DFT results

## galena (PbS) in Fm-3m, uniaxially strained by +1.5% along [001], zero transverse strain
LDA results
remark: without LO-TO splitting
highest-frequency Γ mode without LO–TO splitting: 87 cm⁻¹
lab value: unstrained PbS (Fm-3m): highest zone-centre phonon 65 cm⁻¹ (at 300 K)

## BiTeI, sheet, +1.5% biaxial strain in its plane
PET-OMAD-S (machine-learned potential) results
remark: without LO-TO splitting
highest-frequency Γ mode without LO–TO splitting: 144 cm⁻¹

## Ga$_{2}$CdSe$_{4}$ in I-4, in the unit cell of CdGa$_{2}$S$_{4}$
GGA-PBEsol results
remark: without LO-TO splitting
highest-frequency Γ mode without LO–TO splitting: 291 cm⁻¹
lab value: unstrained Ga2CdSe4 (I-4): highest zone-centre phonon 257 cm⁻¹ (single crystal, room-temperature Raman)

## Li$_{6}$BSi$_{2}$ in P-62m
PET-OMat-S (machine-learned potential) results
remark: without LO-TO splitting
highest-frequency Γ mode without LO–TO splitting: 472 cm⁻¹

## ZrHf$_{2}$Se$_{6}$ in P-3m1, biaxially strained by +1.6% in the (0001) plane
PBE+D3(BJ) results
remark: without LO-TO splitting
highest-frequency Γ mode without LO–TO splitting: 252 cm⁻¹

## AgAlAs2P2 in C2, at 1 GPa
GGA-PBEsol results
remark: without LO-TO splitting
highest-frequency Γ mode without LO–TO splitting: 402 cm⁻¹

## ordered Ge$_{0.375}$Si$_{0.625}$ in Amm2
GFN1-xTB (tight binding) results
remark: without LO-TO splitting
highest-frequency Γ mode without LO–TO splitting: 436 cm⁻¹

## rock-salt GaN in Fm-3m
r²SCAN results
remark: without LO-TO splitting
highest-frequency Γ mode without LO–TO splitting: 264 cm⁻¹
lab value: GaN (F-43m): highest zone-centre phonon 552 cm⁻¹

## InY$_{4}$N$_{5}$ in Immm
PET-OMat-S (machine-learned potential) results
remark: without LO-TO splitting
highest-frequency Γ mode without LO–TO splitting: 547 cm⁻¹

## CuLi$_{2}$O$_{2}$ in Immm
PET-OMat-S (machine-learned potential) results
remark: without LO-TO splitting
highest-frequency Γ mode without LO–TO splitting: 613 cm⁻¹

## hcp Ag, uniaxially strained by +1% along [0001], zero transverse strain
EAM (force field) results
remark: without LO-TO splitting
highest-frequency Γ mode without LO–TO splitting: 158 cm⁻¹

## ZnSiO$_{3}$ in R32
WC results
remark: without LO-TO splitting
highest-frequency Γ mode without LO–TO splitting: 803 cm⁻¹